| Crystal | Space group | measured | Theory | Average volume per atom [Å3/atom] |
|---|---|---|---|---|
| V5Ge3 | I4/mcm, tetragonal | V5Ge3 (P63/mcm): volume 14.23 Å³/atom (diffraction) | AM05 | 13.3 |
| monoclinic GaTe | C2/m | volume 29.94 Å³/atom (diffraction) | r²SCAN0 | 31.9 |